Calculated properties

DFT (PBEsol) run on Rb2K2BeAs2 (R-3m) finished: c13 = 7.63 GPa, c33 = 39.87 GPa, c44 = 3.04 GPa, Poisson's ratio νH in the Hill approximation = 0.327, isotropic aggregate VP = 3.020 km/s, vt (polycrystal) = 1.531 km/s
rVV10 run on LaTlI (P-3m1) finished: c13 = 17.37 GPa, c33 = 28.81 GPa, c44 = 12.71 GPa, Poisson's ratio νH in the Hill approximation = 0.289
DFT (PBEsol) run on Sc3CoCu2 (P4/mmm) finished: c13 = 79.60 GPa, c33 = 155.6 GPa, c44 = 49.10 GPa, largest atomic spin magnetic moment = 0.564 μ_B, Poisson's ratio νH in the Hill approximation = 0.307, isotropic aggregate VP = 5.496 km/s
DFT (PBEsol) run on Pt2AuCu (R-3m) finished: c13 = 158.6 GPa, c33 = 323.9 GPa, c44 = 39.00 GPa, Poisson's ratio νH in the Hill approximation = 0.370, isotropic aggregate VP = 4.139 km/s, vt (polycrystal) = 1.880 km/s
DFT (PBEsol) run on Ti2Cu3Al (P63/mmc) finished: c13 = 88.82 GPa, c33 = 245.8 GPa, c44 = 62.38 GPa, largest atomic spin magnetic moment = 0.991 μ_B, Poisson's ratio νH in the Hill approximation = 0.286, isotropic aggregate VP = 6.129 km/s
DFT (PBEsol) run on Co4Cu (R-3m) finished: c13 = 113.9 GPa, c33 = 415.5 GPa, c44 = 85.23 GPa, largest atomic spin magnetic moment = 1.645 μ_B, Poisson's ratio νH in the Hill approximation = 0.299, isotropic aggregate VP = 6.204 km/s
DFT (PBEsol) run on Cs2SnCl2At2 (I4/mmm) finished: c13 = 4.47 GPa, c33 = 24.85 GPa, c44 = 1.20 GPa, Poisson's ratio νH in the Hill approximation = 0.346
r2SCAN meta-GGA run on CoNi4 (I4/m) finished: c13 = 178.6 GPa, c33 = 278.6 GPa, c44 = 150.2 GPa, largest atomic spin magnetic moment = 1.999 μ_B, Poisson's ratio νH in the Hill approximation = 0.301, isotropic aggregate VP = 6.179 km/s
DFT (PBEsol) run on Zn2OS (I-42d) finished: c13 = 93.82 GPa, c33 = 136.8 GPa, c44 = 57.93 GPa, Poisson's ratio νH in the Hill approximation = 0.345, isotropic aggregate VP = 5.615 km/s, vt (polycrystal) = 2.731 km/s
r2SCAN meta-GGA run on RbCo2Se2 (I4/mmm) (remark: doubtful: it relaxed to a cell whose proportions differ from the given one's by over 8%) finished: c13 = 24.60 GPa, c33 = 62.22 GPa, c44 = 23.68 GPa, largest atomic spin magnetic moment = 2.230 μ_B, Poisson's ratio νH in the Hill approximation = 0.247, isotropic aggregate VP = 3.656 km/s [observed: ordered moment = 0.59 μB (single crystal, for Co, SQUID-VSM magnetisation)]
DFT-LDA run on CdAt2 (R-3m) finished: c13 = 10.59 GPa, c33 = 23.42 GPa, c44 = 5.85 GPa, Poisson's ratio νH in the Hill approximation = 0.298
DFT (PBEsol) run on Sc2MoO6 (P42/mnm) finished: c13 = 128.8 GPa, c33 = 408.6 GPa, c44 = 80.50 GPa, Poisson's ratio νH in the Hill approximation = 0.309
DFT (PBEsol) run on MnFe4Ni15 (P4/mmm) finished: c13 = 175.1 GPa, c33 = 309.3 GPa, c44 = 149.7 GPa, largest atomic spin magnetic moment = 3.216 μ_B, Poisson's ratio νH in the Hill approximation = 0.287
DFT (PBEsol) run on VAu8 (I4/mmm) (remark: not the ground state) finished: c13 = 165.4 GPa, c33 = 181.9 GPa, c44 = 39.12 GPa, largest atomic spin magnetic moment = 2.343 μ_B, Poisson's ratio νH in the Hill approximation = 0.440, isotropic aggregate VP = 3.324 km/s
DFT (PBEsol) run on CaLa2Zn (P4mm) finished: c13 = 18.36 GPa, c33 = 43.60 GPa, c44 = 25.37 GPa, Poisson's ratio νH in the Hill approximation = 0.214, isotropic aggregate VP = 3.248 km/s, vt (polycrystal) = 1.960 km/s
DFT (PBEsol) run on HgAsP (P3m1) finished: c13 = 18.34 GPa, c33 = 7.05 GPa, c44 = 2.94 GPa, Poisson's ratio νH in the Hill approximation = 0.280
DFT (PBEsol) run on PdAuIn2 (P4/mmm) finished: c13 = 110.7 GPa, c33 = 122.1 GPa, c44 = 27.50 GPa, Poisson's ratio νH in the Hill approximation = 0.434, isotropic aggregate VP = 3.355 km/s, vt (polycrystal) = 1.147 km/s
DFT (PBEsol) run on CaPdCuZn (R3m) finished: c13 = 24.10 GPa, c33 = 72.02 GPa, c44 = 17.33 GPa, Poisson's ratio νH in the Hill approximation = 0.292, isotropic aggregate VP = 3.947 km/s, vt (polycrystal) = 2.141 km/s
DFT (PBEsol) run on MnRhAs (P63mc) finished: c13 = 117.5 GPa, c33 = 161.2 GPa, c44 = 43.92 GPa, largest atomic spin magnetic moment = 3.435 μ_B, Poisson's ratio νH in the Hill approximation = 0.395, isotropic aggregate VP = 4.790 km/s [observed: MnRhAs (P-62m): ordered moment = 3.55 μB (for Mn, roughly, at 6 K, by neutron diffraction)]
DFT (PBEsol) run on Mn2AuC (R-3m) finished: c13 = 131.9 GPa, c33 = 303.7 GPa, c44 = 72.22 GPa, largest atomic spin magnetic moment = 2.221 μ_B, Poisson's ratio νH in the Hill approximation = 0.327
DFT (PBEsol) run on Ba4PBiO (I4mm) finished: c13 = 22.10 GPa, c33 = 66.35 GPa, c44 = 14.60 GPa, Poisson's ratio νH in the Hill approximation = 0.297, isotropic aggregate VP = 3.272 km/s, vt (polycrystal) = 1.758 km/s
DFT (PBEsol) run on Zr3Co8In (P3m1) finished: c13 = 121.7 GPa, c33 = 299.4 GPa, c44 = 67.92 GPa, largest atomic spin magnetic moment = 0.763 μ_B, Poisson's ratio νH in the Hill approximation = 0.319
DFT (PBEsol) run on CuZn2Al (I4/mmm) finished: c13 = 73.61 GPa, c33 = 168.9 GPa, c44 = 7.83 GPa, Poisson's ratio νH in the Hill approximation = 0.425, isotropic aggregate VP = 4.355 km/s, vt (polycrystal) = 1.570 km/s
DFT (PBEsol) run on Gd7RuI12 (R-3) finished: c13 = 6.08 GPa, c33 = 13.23 GPa, c44 = 12.23 GPa, Poisson's ratio νH in the Hill approximation = 0.173
r2SCAN meta-GGA run on Ba2SrFe2SnO9 (P-3m1) finished: c13 = 86.28 GPa, c33 = 310.1 GPa, c44 = 85.58 GPa, largest atomic spin magnetic moment = 3.396 μ_B, Poisson's ratio νH in the Hill approximation = 0.253, isotropic aggregate VP = 6.648 km/s
DFT (PBEsol) run on SrCaAg2 (P4/mmm) finished: c13 = 27.86 GPa, c33 = 60.82 GPa, c44 = 19.42 GPa, Poisson's ratio νH in the Hill approximation = 0.291, isotropic aggregate VP = 3.360 km/s, vt (polycrystal) = 1.823 km/s
rVV10 run on InSbSSe2 (P3m1) finished: c13 = 20.13 GPa, c33 = 48.07 GPa, c44 = 8.70 GPa, Poisson's ratio νH in the Hill approximation = 0.361
DFT (PBEsol) run on ordered AlAs0.5Sb0.5 (I-42d) finished: c13 = 46.94 GPa, c33 = 92.07 GPa, c44 = 43.53 GPa, Poisson's ratio νH in the Hill approximation = 0.271, hardness (Vickers, empirical estimate) = 5.076 GPa
rVV10 run on ordered Ga0.5Al0.5Se0.5S0.5 (P-3m1) finished: c13 = 11.11 GPa, c33 = 40.44 GPa, c44 = 8.00 GPa, Poisson's ratio νH in the Hill approximation = 0.267
DFT (PBEsol) run on Rb4GaI5 (I4) finished: c13 = 3.34 GPa, c33 = 25.03 GPa, c44 = 2.66 GPa, Poisson's ratio νH in the Hill approximation = 0.299, isotropic aggregate VP = 2.219 km/s, vt (polycrystal) = 1.188 km/s
DFT (PBEsol) run on ordered Cd0.8Zn0.2Se (R3m) finished: c13 = 38.10 GPa, c33 = 90.46 GPa, c44 = 14.59 GPa, Poisson's ratio νH in the Hill approximation = 0.358, isotropic aggregate VP = 3.683 km/s, vt (polycrystal) = 1.732 km/s
DFT (PBEsol) run on Co3CuAl2 (P3m1) finished: c13 = 65.20 GPa, c33 = 298.5 GPa, c44 = 67.39 GPa, largest atomic spin magnetic moment = 1.242 μ_B, Poisson's ratio νH in the Hill approximation = 0.297, isotropic aggregate VP = 5.930 km/s